Calculated properties

KCu2Te2 (space group I4/mmm)
functional: DFT-r2SCAN
volume: 25.8 Å³/atom

Sr2BiFeO6 (space group Fm-3m)
functional: r2SCANh
volume: 13.2 Å³/atom

LiMnVF6 (space group P42nm)
functional: DFT-PBE
volume: 12.1 Å³/atom
experiment: volume 11.72 Å³/atom (293 K, diffraction)

Ca2TiVO6 (space group #14)
functional: r2SCAN+U
volume: 11.0 Å³/atom

Na2Ba2Ir2O9 (space group P-3m1)
functional: DFT-r2SCAN
volume: 13.3 Å³/atom

C15 ScFe2
functional: DFT-PBE
volume: 14.0 Å³/atom
experiment: volume 14.53 Å³/atom (diffraction)

Gd2ReB6 (space group #51)
functional: DFT-PBE
volume: 11.0 Å³/atom

LuOs2Si2 (space group #139)
functional: DFT-PBEsol
volume: 16.1 Å³/atom

NiFe2OF6 (space group #15)
functional: r2SCAN+U
volume: 11.4 Å³/atom

lithium orthogermanate (space group #2)
functional: DFT-r2SCAN
volume: 9.8 Å³/atom
experiment: Li4GeO4 (Cmcm): volume 9.60 Å³/atom (diffraction)

RbVWBr6 (space group P3m1)
functional: DFT-r2SCAN
volume: 34.0 Å³/atom

Mo3Fe9Ga4Al2 (space group #59)
functional: DFT (LDA)
volume: 11.5 Å³/atom